At the r2SCAN level, a (001)-oriented film of aluminum arsenide (AlAs) (approximately 8 Å thick, with Sb on the outermost Al sites) shows a work function Φ of 4.6 eV. At the PBEsol level, the (110) surface of TiWAgCu2 (I4mm) (3.8 Å film) shows a work function Φ of 4.2 eV. According to PBE, a (001)-oriented film of niobium monoboride (NbB) (approximately 8 Å thick, with V on the outermost Nb sites) has a work function Φ of 4.1 eV. At the LDA level, the (11-20) surface of Hf2Zr2CN3 (P-3m1) (6.3 Å film) shows a work function Φ of 3.2 eV. At the WC level, the (010) surface plane of WNbVTaO8 (No. 44) (10.2 Å thick) shows a work function Φ of 4.1 eV. According to PBE, the (010) surface plane of alpha-zirconium monosilicide (No. 62) (5.7 Å thick) has a work function Φ of 3.7 eV. At the PBE+rVV10L level, the (110) surface plane of bcc molybdenum (13.4 Å thick) shows a work function Φ of 4.7 eV. Experiment gives the (110) surface of Mo (Im-3m) a work function of 4.95 eV ((110) face). According to PBEsol, the (100) surface plane of FeNi (No. 59) (7.5 Å thick) has a work function Φ of 4.3 eV. According to optB88-vdW, a nanosheet of TaHfSe4 (No. 10) (3L) has a work function Φ of 5.1 eV. At the PBE level, a (11-20)-oriented film of vanadium diboride (VB2) (thickness: approx. 8 Å) shows a work function Φ of 5.2 eV. At the r2SCAN level, the (100) surface plane of Cu6Pt (No. 12) (12.9 Å thick) shows a work function Φ of 4.6 eV. At the RPBE level, a (10-11) film of Sb (about 11 Å thick) (remark: doubtful: a label or description may not fit the structure that was computed) shows a work function Φ of 4.2 eV. According to r2SCAN, the (001) surface plane of rocksalt hafnium nitride (No. 225) (9.0 Å thick) has a work function Φ of 2.2 eV. When HfN (Fm-3m) is measured, the work function is 3.7 eV. According to PBE, a (110)-oriented film of tantalum carbide (TaC) (approximately 9 Å thick, with Hf on the outermost Ta sites) has a work function Φ of 3.3 eV. According to RPBE, the (001) surface plane of PdSeS (No. 14) (11.4 Å thick) has a work function Φ of 4.9 eV. According to PBE, the (11-20) surface plane of AlTa (No. 187) (8.8 Å thick) has a work function Φ of 3.8 eV.